Calculated properties

Mo₇P in Pm-3, #200 | PBE | computed band gap: 0.0 eV
Sr₆Sn₂OF in Fm-3m, #225 | r2SCAN | computed band gap: 0.0 eV
Ag2HgI4 in I-4 | HSEsol | computed band gap: 2.2 eV; vs observed: Ag2HgI4 (I-4): band gap 2.45 eV (nanostructure, diffuse reflectance)
LaPtSn in Imm2, #44 | r2SCAN | computed band gap: 0.0 eV
ThOsIrBeSi in P21/m, no spin | r2SCAN | computed band gap: 0.0 eV
PrBi₂O₄Cl in P4/mmm, #123 | HSE06 (remark: 4f levels left out) | computed band gap: 2.2 eV
NaGaH₄ in Ama2, #40 | r2SCAN | computed band gap: 5.4 eV
LiHoS₂ in R-3m, #166 | HSE06 (remark: 4f levels left out) | computed band gap: 2.7 eV
Ni7Rh8Al in P-42m | r2SCAN | computed band gap: 0.0 eV
SrI2 in Pnma | HSE06 | computed band gap: 4.8 eV
SrInGaH2 in P3m1 | r2SCAN | computed band gap: 0.0 eV
KOsO₄Cl in F-43m, #216 | GW (G0W0@HSE06) | computed band gap: 4.8 eV
NaSe in P-6m2, #187 | r2SCAN | computed band gap: 0.1 eV
Cs9Mn5F24 in Pmmm | r²SCAN+U | computed band gap: 0.4 eV
BaCaRhH₅ in P4/nmm, #129 | HSE06 | computed band gap: 0.9 eV
TbMg₆Ru in P4/mmm, #123 | r2SCAN (remark: 4f levels left out) | computed band gap: 0.0 eV
BeB₄ in Pnma, #62 | PBE | computed band gap: 0.0 eV
Cs₄Sn₃I₁₂ in Im-3m, #229 | r²SCAN+rVV10 | computed band gap: 0.0 eV
KLiBeF₄ in P6₃, #173 | r²SCAN0 | computed band gap: 10.5 eV
Li₅Mg₃MoO₈F in R3, #146 | HSE06 | computed band gap: 3.9 eV
AgNbSe2 in P-6m2 | r²SCAN+rVV10 | computed band gap: 0.0 eV
Ta₂RuOs in I4/mmm, #139 | PBE | computed band gap: 0.0 eV
K4Ca2As2Te in I4/mmm | HSE06 | computed band gap: 2.0 eV
LaScSe₃ in Pnma, #62 | an optimally tuned hybrid with spin-orbit coupling | computed band gap: 2.5 eV
LaCrIrO₆ in P312, #149 | r²SCAN+U | computed band gap: 0.5 eV
Cs₆InAs₃ in P2₁/m, #11 | HSE06 | computed band gap: 1.4 eV
KPtBi in P63/mmc, no spin | HSE06 | computed band gap: 0.0 eV
LiBe₄Al₃N₆ in P-3m1, #164 | r2SCAN | computed band gap: 4.3 eV
KEuPO₄ in P2₁/m, #11 | r²SCAN+rVV10 | computed band gap: 0.9 eV
Ca₄Mg₄Fe₃H₂₂ in P-43m, #215 | an optimally tuned hybrid | computed band gap: 3.1 eV
BaSrSi2O6 in P21 | r2SCAN | computed band gap: 5.2 eV
LiCrN2 in I-42d | HSE06 | computed band gap: 0.1 eV